{"formula": "ZrTaC2", "sg": "R-3m", "case": "(11-20) surface, 4.8 Å film", "xc": "GGA-PBE", "remark": "doubtful: it includes the strain energy of another functional's geometry", "surface energy σ [J m⁻²]": 3.48}
{"formula": "cubic Hf4CN3", "sg": "Pm-3m, no. 221", "xc": "PET-OMAD-S (machine-learned potential)", "mixing energy relative to HfN and HfC in the Fm-3m structure [meV/atom]": -51.66}
{"formula": "hcp Lu", "case": "(11-20) surface, 6.9 Å thick layer", "xc": "r2SCAN meta-GGA", "workfunction [eV]": 3.09, "lab value": "Lu (hcp, P63/mmc): work function = 3.3 eV"}
{"formula": "alpha-quartz GeO2", "sg": "P3121, no. 152", "case": "(0001) surface, 9.5 Å thick layer", "xc": "revTPSS", "conduction band minimum below the vacuum level [eV]": 4.46}
{"formula": "ZnO", "case": "(10-10) surface, 5.6 Å thick layer", "xc": "GGA-PBEsol", "ionization potential [eV]": 5.89, "lab value": "ionisation energy = 7.82 eV ((10-10) face)"}
{"formula": "C49 TiSi2", "sg": "Cmcm, no. 63", "case": "(100) surface, 8.9 Å thick layer", "xc": "GGA-PBE", "calculated electronic band gap [eV]": 0.00, "lab value": "bulk TiSi2 (C49, Cmcm): band gap = 0 eV (metallic, no gap)"}
{"formula": "rocksalt HfN", "case": "Se(N) defect, substituted fraction x = 1/16", "xc": "GGA-PBEsol", "density of states within about 0.4 eV of the Fermi energy [states/eV per atom]": 0.293}
{"formula": "monoclinic InSc4N5", "sg": "C2/m, no. 12", "case": "(100) surface, 9.2 Å thick layer", "xc": "PET-MAD-S 1.6 (machine-learned potential)", "surface energy σ [J m⁻²]": 3.50}
{"formula": "CaWO4", "sg": "I41/a", "case": "(001) surface, 8.6 Å film", "xc": "HSE06@PBE", "calculated electronic band gap [eV]": 5.81}
{"formula": "H2FeO2", "case": "Ga(Fe) defect in a sheet, substituted fraction x = 1/7", "xc": "r2SCAN meta-GGA", "remark": "doubtful: two programs disagree under PBEsol", "workfunction [eV]": 1.58}
{"formula": "hexagonal WC", "sg": "P-6m2", "xc": "r2SCAN meta-GGA", "density of states within about 0.4 eV of the Fermi energy [states/eV per atom]": 0.140}
{"formula": "rhombohedral AlIn4P5", "sg": "R3m, no. 160", "case": "Ge(P) defect (site 1 of 5), doped with 20% germanium", "xc": "GGA-PBEsol", "length of lattice vector a [Å]": 4.112, "unit-cell edge length c [Å]": 51.44, "mean dopant–neighbour distance over the 4 closest atoms [Å]": 2.580, "relative variation of the volume per atom [%]": 3.132}
{"formula": "Al6AsP2Sb3", "sg": "P31m", "xc": "SevenNet-0+D3(BJ) (machine-learned potential)", "bulk elastic modulus [GPa]": 67}
{"formula": "BiSbTe3", "sg": "R3m", "xc": "PBE+D3", "remark": "doubtful: it includes the strain energy of another functional's geometry", "heat of formation [eV per atom]": -0.18}
{"formula": "tetragonal Pd2SrAs2", "sg": "I4/mmm, no. 139", "case": "(100) surface, 8.9 Å thick layer", "xc": "GGA-PBE", "average nearest-neighbor distance ⟨dNN⟩ [Å]": 2.642, "distance between the top and bottom atomic planes of the slab [Å]": 7.094, "closest atom–atom distance [Å]": 2.498}
{"formula": "rhombohedral Al2PSb", "sg": "R3m, no. 160", "case": "(11-20) surface, 16.6 Å thick layer", "xc": "MACE-MPA-0 (machine-learned potential)", "surface energy σ [J m⁻²]": 0.48}
{"formula": "cubic C", "sg": "Fd-3m, no. 227", "case": "P(C) defect, substituted fraction x = 1/54", "xc": "AM05", "calculated largest eigenvalue gap in the neighborhood of the Fermi level [eV]": 3.666, "calculated occupied-unoccupied gap [eV]": 0.000, "lab value": "undoped C (diamond, Fd-3m): band gap = 5.5 eV"}
{"formula": "ThCr2Si2-type Rh2BaAs2", "case": "(101) surface, 7.7 Å thick layer", "xc": "r2SCAN meta-GGA", "density of states within about 0.2 eV of the Fermi energy [states/eV per atom]": 0.245}
{"formula": "rhombohedral HfTiCN", "sg": "R3m, no. 160", "case": "neutral Hf(Ti) defect, 28-atom supercell, referenced to the pure elements", "xc": "GGA-PBEsol", "defect formation energy [eV]": -0.14}
{"formula": "hexagonal AlAg", "sg": "P-6m2, no. 187", "case": "Si(Al) defect, 12.5% Si-doped, under -0.8% (0001) epitaxial strain", "xc": "GGA-PBE", "density of states within about 0.4 eV of the Fermi energy [states/eV per atom]": 0.300}
{"formula": "orthorhombic Sn3Ge2SiN8", "sg": "Imm2, no. 44", "case": "Ga(Ge) defect, substituted fraction x = 1/4", "xc": "r2SCAN meta-GGA", "remark": "doubtful", "cell spin magnetic moment [μB]": 0.374, "highest spin magnetic moment among all atomic sites [μB]": 0.058}
{"formula": "MgBeZn4Se6", "sg": "P3m1", "case": "Ag substituting for Zn (site 1 of 4), 1 in 12", "xc": "GGA-PBEsol", "ΔE_sub [eV]": 1.89}
{"formula": "wurtzite InN", "sg": "P63mc", "case": "neutral In vacancy, under -1.5% of biaxial strain in the (0001) plane, 36-atom cell", "xc": "GGA-PBE", "remark": "doubtful: the moment doesn't fit the electron count, so bands are partly filled on this k-mesh", "cell spin magnetic moment [μB]": 2.854, "highest spin magnetic moment among all atomic sites [μB]": 0.452}
{"formula": "cubic AuRb", "sg": "Pm-3m, no. 221", "case": "(110) surface, 14.8 Å thick layer", "xc": "RPBE", "conduction band minimum below the vacuum level [eV]": 2.60}